Rb3AgH4 (Imm2)
functional: DFT (PBEsol)
wavenumber of the lowest-lying optical phonon at the Brillouin zone centre (negative if imaginary): 46.29 1/cm

ZrSeTe (#11)
functional: HSE06+D3(BJ)
remark: doubtful: it includes the strain energy of another functional's geometry
formation energy per atom: -1.27 eV per atom

In2AlF6 (C2/m)
functional: r2SCAN meta-GGA
RI at 193 nm: 1.700
imaginary part of the refractive index at 193 nm: 1.049

potassium tetratitanate (#12), under an applied pressure of 12 GPa
functional: HSE06 hybrid DFT
lattice constant a: 17.01 angstrom
unit cell dimension b: 3.722 angstrom
c-axis length: 11.65 angstrom
mass per unit volume: 3.889 g/cm³
average distance from each atom to its closest neighbor: 1.902 angstrom
shortest bond length from Ti to its first coordination sphere: 1.684 angstrom
measured: K2Ti4O9 (C2/m): a = 18.25, b = 3.79, c = 12.01 Å (on the paper's own axes)

GeSi8C (#160), uniaxially strained by -4.5% along [11-20], zero transverse strain
functional: GFN1-xTB (tight binding)
calculated bandgap energy: 0.00 eV

Cr2Cu2SbS6 (#12), spin-parallel state
functional: HSE06 hybrid DFT
maximum local spin moment: 2.671 μ_B

cadmium aluminate (#11), (001) plane strained biaxially by +2%, remaining dimensions unchanged
functional: r2SCAN meta-GGA
calculated direct gap Eg,dir: 3.094 eV

MgCd3S2TeSe (Pm), on the lattice of MgZn3S2TeSe
functional: DFT-LDA
directionally averaged hole effective mass (harmonic mean): 0.354 mₑ